First-principles data

MACE-MPA-0 (machine-learned potential) gives Cs2NaAsCl6 [Fm-3m] a volume of 30.5 Å³/atom.
PET-OMat-S+D3(BJ) (machine-learned potential) predicts that beta-selenium dioxide (under biaxial strain of -1.6% in the (001) plane) has a volume of 14.4 Å³/atom. As measured, unstrained SeO2 (P42/mbc) has a volume of 14.75 Å³/atom (286 K, diffraction).
BEEF-vdW predicts that cubic AlNiRhTi [F-43m] has a volume of 13.8 Å³/atom.
PBEsol gives hexagonal Hf2GeN [P63/mmc] (under biaxial strain of -2.4% in the (0001) plane) a volume of 14.6 Å³/atom.
vdW-DF3-opt1 predicts that monoclinic ordered Mg0.25Zn0.75O [Pm] has a volume of 11.8 Å³/atom.
MACE-MPA-0 (machine-learned potential) predicts that orthorhombic PtW [Pmma] has a volume of 15.4 Å³/atom.
r²SCAN predicts that trigonal SnGe5Se5Te [P3m1] (at 1.5 GPa) has a volume of 24.0 Å³/atom.
LDA gives rhombohedral BAlN2 [R3m] a volume of 7.9 Å³/atom.
r²SCAN gives tetragonal FeCuBaYO5 [P4mm] ([001] axis strained uniaxially by +2%) (remark: not the ground state) a volume of 13.0 Å³/atom.
PET-OMat-S (machine-learned potential) gives rhombohedral ScAgSe2 [R-3m] a volume of 27.0 Å³/atom.
r²SCAN predicts that CsAu [P-6m2] has a volume of 47.4 Å³/atom. Measurements on CsAu (Pm-3m) find a volume of 38.60 Å³/atom (293 K, diffraction).
HSE06 gives hexagonal AlSb (aluminum antimonide) [P63/mmc] a volume of 23.1 Å³/atom. As measured, AlSb (F-43m) has a volume of 28.86 Å³/atom (diffraction).